DFT results

compound & symmetry & system & functional & remark & result & measured \\
\hline
K3TaNb2O9 & Cmmm & +1% uniaxial strain along [010], other dimensions held & GGA-PBEsol & - & strain energy Es 1.190 meV per atom; uniaxial stress σ (positive in tension) 3.403 GPa & - \\
trigonal Ga3As2Sb & No. 156 & - & SCAN & - & formation energy -0.3 eV atom⁻¹ & - \\
InCl & - & sheet & revPBE & - & ionization energy 5.3 eV & - \\
Au2In2Bi & P3m1 & - & PET-OMat-S (machine-learned potential) & - & bulk modulus B 47 GPa & - \\
tetragonal TiSr2N2Cl2 & No. 139 & - & GGA-PBE & - & cell volume per atom 19 Å³/atom & - \\
Ir2NiCu & I4/mmm & - & GGA-PBEsol & - & cell volume per atom 13 Å³/atom & - \\
WPO5 & Pnma & +1% biaxial strain in the (001) plane, other dimensions held & GGA-PBE & doubtful & N(E) within ~0.4 eV of EF 0.366 states/eV per atom & - \\
AgCu4Al5 & C2/m & +1.2% uniaxial strain along [010] & GGA-PBEsol & - & N(E) within ~0.2 eV of EF 0.210 states/eV per atom & - \\
tetragonal LiBaTeF & No. 129 & - & GGA-PBEsol & - & directionally averaged hole effective mass (harmonic mean) 0.625 m_0; Voigt–Reuss–Hill shear modulus 22.59 GPa; Young's modulus (Voigt–Reuss–Hill average) 56.73 GPa; elastic stiffness constant C11 78.29 GPa; elastic stiffness constant C12 18.74 GPa & - \\
trigonal HfTiCrN3 & No. 156 & - & SevenNet-0 (machine-learned potential) & - & cell volume per atom 10 Å³/atom & - \\
trigonal ordered In0.75Ga0.25Se & No. 156 & - & PBE+D3(BJ) & - & elastic stiffness constant C13 11.34 GPa; elastic stiffness constant C33 37.56 GPa; elastic stiffness constant C44 8.52 GPa & - \\
TiSO5 & Pnma & -1.6% biaxial strain in the (001) plane & GGA-PBEsol & - & cell volume per atom 14 Å³/atom & unstrained TiSO5 (Pnma): volume 12.95 Å³/atom (298 K, diffraction) \\
h-ScN & No. 194 & - & PET-OMAD-S (machine-learned potential) & - & formation energy -2.0 eV atom⁻¹ & ScN (Fm-3m): formation enthalpy -284.5 kJ/mol, or -1.474 eV/atom (single crystal, 298 K) \\
ZrO2 & P42/nmc & +3% uniaxial strain along [110], other dimensions held & MACE-MPA-0 (machine-learned potential) & - & strain energy Es 13.35 meV per atom; uniaxial stress σ (positive in tension) 11.89 GPa & - \\
BiSbTe2 & P3m1 & - & PBE+D3(BJ) & - & formation energy -0.2 eV atom⁻¹ & - \\
GaAlN2 & Pm & - & PBE+D3(BJ) & doubtful: it includes the strain energy of another functional's geometry & formation energy -0.7 eV atom⁻¹ & - \\
orthorhombic ZrSiO4 & No. 65 & - & SevenNet-l3i5 (machine-learned potential) & - & cell volume per atom 11 Å³/atom & ZrSiO4 (I41/amd): volume 10.86 Å³/atom (diffraction) \\
CuAu-ordered GaSb0.5As0.5 & No. 115 & - & GGA-PBE & - & density ρ 5.206 g/cm^3; mean distance to the closest neighbouring atom 2.564 Å; lattice constant a 4.233 Å; c-axis lattice parameter 5.983 Å; Ga-site bond length averaged over the 4 nearest neighbours 2.593 Å & - \\
monoclinic ordered Hf0.5Zr0.5N & No. 12 & - & revPBE & - & N(E) within ~0.4 eV of EF 0.313 states/eV per atom & - \\
hexagonal ordered W0.25Mo0.75Te2 & No. 187 & - & rev-vdW-DF2 & - & lattice constant a 3.535 Å; c-axis lattice parameter 28.15 Å; density ρ 8.136 g/cm^3; mean distance to the closest neighbouring atom 2.733 Å; min. Mo–1NN distance 2.731 Å; distance from molybdenum to the furthest atom in its first coordination sphere 2.731 Å & - \\
orthorhombic ordered Si0.5Ge0.5 & No. 25 & under biaxial strain of +1.5% in the (001) plane & GGA-PBE & - & directionally averaged hole effective mass (harmonic mean) 0.150 m_0; strain energy Es 4.355 meV per atom; direction-averaged in-plane stress σip (positive for tension) 2.065 GPa & - \\
WC-type NbN & - & - & GGA-PBE & - & formation energy -1.2 eV atom⁻¹ & NbN (hexagonal): formation enthalpy -56.8 kcal/mol, or -1.23 eV/atom \\
orthorhombic Pd3Fe & No. 47 & - & EAM (force field) & - & cell volume per atom 14 Å³/atom & - \\
cubic NiSrK2N6O12 & No. 202 & at a pressure of 4.5 GPa & B3LYP & - & largest on-site spin moment 1.500 Bohr magnetons & - \\